First-principles data

AM05 run on ordered Si0.5Ge0.5 [Pmma, #51], -3% biaxial strain in the (010) plane, other dimensions held (remark: without LO-TO splitting) finished: highest zone-center phonon = 519 cm⁻¹; vs measured: Si0.5Ge0.5 (diamond-type random alloy, Fd-3m): highest zone-centre phonon 490 cm⁻¹ (film, 300 K, Raman scattering)
MACE-MPA-0+D3(BJ) (machine-learned potential) run on InGaSeTe [P-6m2, #187], at 4 GPa (remark: without LO-TO splitting) finished: highest zone-center phonon = 286 cm⁻¹
MACE-MPA-0 (machine-learned potential) run on YSc2Al2N5 [R3m, #160] (remark: without LO-TO splitting) finished: highest zone-center phonon = 692 cm⁻¹
GGA-PBEsol run on In2AlAs2Sb [P3m1, #156] (remark: without LO-TO splitting) finished: highest zone-center phonon = 303 cm⁻¹
GFN1-xTB (tight binding) run on NbW3S4Se4 [P3m1, #156] (remark: without LO-TO splitting) finished: highest zone-center phonon = 421 cm⁻¹
DFT-LDA run on trigonal Te [P3121], +1.5% shear strain between [1-100] and [11-20] (remark: without LO-TO splitting) finished: highest zone-center phonon = 125 cm⁻¹; vs measured: unstrained Te (trigonal, P3121): highest zone-centre phonon 140 cm⁻¹ (300 K, Raman scattering)
CHGNet 0.3.0 (machine-learned potential) run on Pt2Si [I4/mmm], +1% uniaxial strain along [001] (remark: without LO-TO splitting) finished: highest zone-center phonon = 228 cm⁻¹
DFT-LDA run on Na2HgO2 [I4/mmm, #139], +3.6% shear strain between [100] and [001] (remark: doubtful; without LO-TO splitting) finished: highest zone-center phonon = 647 cm⁻¹
GGA-PBEsol run on AgAsO2 [C2, #5], +0.5% uniaxial strain along [001] (remark: without LO-TO splitting) finished: highest zone-center phonon = 738 cm⁻¹
r²SCAN run on sulvanite-type Cu3TaSe4, +0.8% uniaxial strain along [111] (remark: without LO-TO splitting) finished: highest zone-center phonon = 279 cm⁻¹
PET-OMAD-S (machine-learned potential) run on BaCaPd4Bi4 [I4/mmm, #139] (remark: without LO-TO splitting) finished: highest zone-center phonon = 183 cm⁻¹
r2SCAN+D3(BJ) run on In4Te2SeS [P3m1] (remark: without LO-TO splitting) finished: highest zone-center phonon = 237 cm⁻¹
GFN1-xTB (tight binding) run on ordered Ge0.25Si0.75 [R3m, #160], at 1.5 GPa (remark: without LO-TO splitting) finished: highest zone-center phonon = 458 cm⁻¹; vs measured: Ge0.25Si0.75 (diamond-type random alloy, Fd-3m): highest zone-centre phonon 502 cm⁻¹ (film, 300 K, Raman scattering)
PET-OMat-S+D3(BJ) (machine-learned potential) run on zincblende AlN (remark: without LO-TO splitting) finished: highest zone-center phonon = 655 cm⁻¹; vs measured: AlN (F-43m): highest zone-centre phonon 646 cm⁻¹ (film, infrared spectroscopic ellipsometry)
MS2 run on NbTe2, isolated sheet (remark: without LO-TO splitting) finished: highest zone-center phonon = 283 cm⁻¹
GFN1-xTB (tight binding) run on wurtzite InN, +1.5% biaxial strain in the (0001) plane, other dimensions held (remark: without LO-TO splitting) finished: highest zone-center phonon = 418 cm⁻¹; vs measured: InN (F-43m): highest zone-centre phonon 457 cm⁻¹ (film, Raman scattering)
SevenNet-0 (machine-learned potential) run on Cu2SSe [P3m1] (remark: without LO-TO splitting) finished: highest zone-center phonon = 427 cm⁻¹
MACE-MPA-0 (machine-learned potential) run on HfGe2SiO8 [C2] (remark: without LO-TO splitting) finished: highest zone-center phonon = 981 cm⁻¹
MACE-MPA-0 (machine-learned potential) run on Mg2SnHfO6 [R3, #146] (remark: without LO-TO splitting) finished: highest zone-center phonon = 644 cm⁻¹
MACE-MPA-0 (machine-learned potential) run on MgCdMn2O4 [Pm] (remark: without LO-TO splitting) finished: highest zone-center phonon = 483 cm⁻¹
GGA-PBEsol run on MgCdZnSe3 [P3m1] (remark: without LO-TO splitting) finished: highest zone-center phonon = 298 cm⁻¹
SevenNet-0 (machine-learned potential) run on Pb2HfTiO6 [P4/mmm, #123] (remark: without LO-TO splitting) finished: highest zone-center phonon = 715 cm⁻¹
PET-OMat-S (machine-learned potential) run on In2GaBSb4 [Pm] (remark: without LO-TO splitting) finished: highest zone-center phonon = 494 cm⁻¹
PBE+D3(BJ) run on SnZrS2Se2 [P2/m, #10] (remark: without LO-TO splitting) finished: highest zone-center phonon = 309 cm⁻¹
r²SCAN run on WNbMo2 [Fm-3m, #225] (remark: without LO-TO splitting) finished: highest zone-center phonon = 251 cm⁻¹
AM05 run on trigonal Se [P3_221, #154] (remark: without LO-TO splitting) finished: highest zone-center phonon = 212 cm⁻¹; vs measured: highest zone-centre phonon 233 cm⁻¹ (trigonal, vibrational spectroscopy)
PET-OMAD-S (machine-learned potential) run on high tridymite (SiO2), -0.8% uniaxial strain along [0001] (remark: without LO-TO splitting) finished: highest zone-center phonon = 1256 cm⁻¹; vs measured: unstrained SiO2 (P42/mnm): highest zone-centre phonon 966.2 cm⁻¹ (Raman)
PET-OMat-S (machine-learned potential) run on TiPb2TaO6 [Pmm2, #25] (remark: without LO-TO splitting) finished: highest zone-center phonon = 604 cm⁻¹
GGA-PBE run on Mn2PdZn [P4/mmm, #123] (remark: not the ground state; without LO-TO splitting) finished: highest zone-center phonon = 219 cm⁻¹
GGA-PBEsol run on forsterite (Mg2SiO4) [Pnma, #62], at 4.5 GPa (remark: without LO-TO splitting) finished: highest zone-center phonon = 988 cm⁻¹; vs measured: Mg2SiO4 (Pnma) at ambient pressure: highest zone-centre phonon 987 cm⁻¹ (single crystal, infrared reflectivity)
rev-vdW-DF2 run on Ag2HfMoF12 [Cmmm, #65] (remark: doubtful; without LO-TO splitting) finished: highest zone-center phonon = 696 cm⁻¹
DFT-LDA run on BiCuSeO [P4/nmm], at 4 GPa (remark: without LO-TO splitting) finished: highest zone-center phonon = 457 cm⁻¹